{"compound": "BaCaCdP2", "space_group": "Cmc2_1, no. 36", "method": "PBEsol", "remark": "doubtful", "static dielectric constant": 19}
{"compound": "CdNa2STe", "space_group": "Cm, no. 8", "method": "r2SCAN", "static dielectric constant": 11}
{"compound": "zinc blende strontium oxide", "space_group": "F-43m, no. 216", "expt.": "SrO (Fm-3m): static permittivity = 13.3 (273 K, dielectric measurement at 2 MHz)", "method": "PBEsol", "static dielectric constant": 7}
{"compound": "cubic calcium fluoride", "system": "+2% strain along the [110] axis, no transverse cell relaxation", "expt.": "unstrained CaF2 (Fm-3m): static permittivity = 6.76 (at 0.1 MHz)", "method": "PBEsol", "static dielectric constant": 9}